Simulation summary

Calculations on tetragonal In₃Ta₂ (P4/m, No. 83) with LDA yield a V/N of 19 Å³ per atom. Calculations on HfAu2 (I4/mmm) (at 3 GPa) with WC yield a V/N of 18 Å³ per atom. With GGA-PBEsol, we obtain for MgCdY6Sn4 (P4/mmm) a V/N of 26 Å³ per atom. With rev-vdW-DF2, we obtain for triclinic F₄P (P1, No. 1) a V/N of 15 Å³ per atom. Calculations on monoclinic ordered Ga₀.₆₂₅Al₀.₃₇₅As (Cm, No. 8) (at 2 GPa) with LDA yield a V/N of 22 Å³ per atom. Calculations on C24H22N2O4 (P-1) with HSE06+D3(BJ) yield a V/N of 9 Å³ per atom. Measurements on it find a volume of 9.49 Å³/atom (293 K, diffraction). With GGA-PBEsol, we obtain for orthorhombic Bi₂GeS₂Te₂ (Pmm2, No. 25) (at 1 GPa) a V/N of 28 Å³ per atom. With MS1, we obtain for C14 TiCr2 (P63/mmc) (-2% biaxial strain in the (0001) plane) a V/N of 13 Å³ per atom. In experiments on unstrained TiCr2 (P63/mmc), the volume is 14.05 Å³/atom (diffraction). With vdW-DF3-opt1, we obtain for rhombohedral S₂Sb₄Se (R3̄m, No. 166) a V/N of 26 Å³ per atom. With LAK, we obtain for wolframite InO₄Ta (P2/c, No. 13) a V/N of 12 Å³ per atom. When it is measured, the volume is 11.98 Å³/atom (diffraction). With GGA-PBEsol, we obtain for monoclinic Al₄CuSb₄Te (Cm, No. 8) a V/N of 28 Å³ per atom. Calculations on trigonal O₆Se₂Zr (P3̄m1, No. 164) with MACE-MPA-0+D3(BJ) (machine-learned potential) yield a V/N of 16 Å³ per atom. Calculations on hexagonal Ni₃ScSi₂ (P6/mmm, No. 191) with BEEF-vdW yield a V/N of 13 Å³ per atom. With HSE, we obtain for hexagonal Nb₂RuTi₃ (P6₃/mmc, No. 194) a V/N of 17 Å³ per atom. With SevenNet-0 (machine-learned potential), we obtain for AuCu2GeTe4 (Fmm2) a V/N of 28 Å³ per atom. With GGA-PBEsol, we obtain for TiIr (Pm-3m) (at 12 GPa) a V/N of 14 Å³ per atom. In the lab, TiIr (P4/mmm) at ambient pressure shows a volume of 14.74 Å³/atom (diffraction). Calculations on monoclinic C₆H₄Br₂O₂S (Pc, No. 7) with rVV10 yield a V/N of 13 Å³ per atom. Calculations on orthorhombic Fe₄MnPdPt₂ (Pmmm, No. 47) with GGA-PBEsol yield a V/N of 13 Å³ per atom. Calculations on triclinic HfNb₂Se₂Te₆Ti (P1, No. 1) with rVV10 yield a V/N of 28 Å³ per atom. Calculations on trigonal CoGe₄ (P3₁21, No. 152) with SevenNet-0 (machine-learned potential) yield a V/N of 17 Å³ per atom. With HSE, we obtain for tetragonal GeRb₂Se₄Zn (P4/nbm, No. 125) a V/N of 29 Å³ per atom. Calculations on monoclinic RhSn (C2/m, No. 12) with PET-OMat-S (machine-learned potential) yield a V/N of 18 Å³ per atom. Measurements on RhSn (P213) find a volume of 16.92 Å³/atom (diffraction). Calculations on cubic CoGeOs₂ (F4̄3m, No. 216) with LDA yield a V/N of 13 Å³ per atom. With r²SCAN, we obtain for W2NiPt (Pmmm) a V/N of 14 Å³ per atom. Calculations on tetragonal MnSbZr (P4/nmm, No. 129) with N12 yield a V/N of 18 Å³ per atom. With PET-OMat-S (machine-learned potential), we obtain for monoclinic LaO₆V₂ (C2/m, No. 12) (+3% biaxial strain in the (010) plane) a V/N of 17 Å³ per atom. With PET-OMat-S (machine-learned potential), we obtain for MgAgAs-type ErNiSb a V/N of 21 Å³ per atom. Experimentally, it has a volume of 20.55 Å³/atom (diffraction). With GGA-PBEsol, we obtain for half-Heusler BiHoNi a V/N of 22 Å³ per atom. Calculations on rhombohedral S₃Se₂Sn₂Zn₃ (R3m, No. 160) with GGA-PBEsol yield a V/N of 25 Å³ per atom. With HISS, we obtain for rhombohedral CoMgNi₃O₈ (R3̄m, No. 166) (-3% biaxial strain in the (11-20) plane) (remark: doubtful: the cell isn't fully relaxed) a V/N of 9 Å³ per atom. With GGA-PBEsol, we obtain for tetragonal Cd₂OSe (I4̄2d, No. 122) (at 2 GPa) a V/N of 21 Å³ per atom. Calculations on tetragonal CIn₂Ir₂Ni₄ (P4/mmm, No. 123) with MACE-MPA-0 (machine-learned potential) yield a V/N of 13 Å³ per atom.